Computed values

Calculations on cubic Pb3GeO [No. 221] with MACE-MPA-0 (machine-learned potential) yield an enthalpy of formation of -0.25 eV atom⁻¹. Calculations on coffinite (uranium(IV) silicate) with SevenNet-l3i5 (machine-learned potential) yield an enthalpy of formation of -2.98 eV atom⁻¹. Experimentally, it has a formation enthalpy of -3.403 eV/atom (powder, 298 K, oxide melt solution calorimetry). Calculations on NbAsP [P2/c] with DFT-PBEsol yield an enthalpy of formation of -0.68 eV atom⁻¹. With MS-PBEl, we obtain for cubic PuPd3C [No. 221] an enthalpy of formation of 0.01 eV atom⁻¹. With optPBE-vdW, we obtain for monoclinic PdCu2Sn4 [No. 12] (remark: doubtful: it includes the strain energy of another functional's geometry) an enthalpy of formation of -0.11 eV atom⁻¹. Calculations on monoclinic K2Al2Se3S [No. 6] with mBEEF (remark: doubtful: it includes the strain energy of another functional's geometry) yield an enthalpy of formation of -1.33 eV atom⁻¹. Calculations on trigonal zinc titanium nitride [No. 156] with PET-OMat-S (machine-learned potential) yield an enthalpy of formation of -0.85 eV atom⁻¹. Calculations on C16H4Cl4Bi4 [P-1] with rVV10 yield an enthalpy of formation of 0.29 eV atom⁻¹. Calculations on trigonal HfZrS3Te [No. 156] with PET-OMat-S (machine-learned potential) (remark: doubtful: it includes the strain energy of another functional's geometry) yield an enthalpy of formation of -1.39 eV atom⁻¹. Calculations on tetragonal Ta2Ni2AlIn [No. 115] with DFT-r2SCAN yield an enthalpy of formation of -0.23 eV atom⁻¹. With r2SCAN+SOC, we obtain for BaAg2Sn3 [P6/mmm] an enthalpy of formation of -0.28 eV atom⁻¹. Calculations on orthorhombic ScCoZn [No. 74] with DFT-PBEsol yield an enthalpy of formation of -0.35 eV atom⁻¹.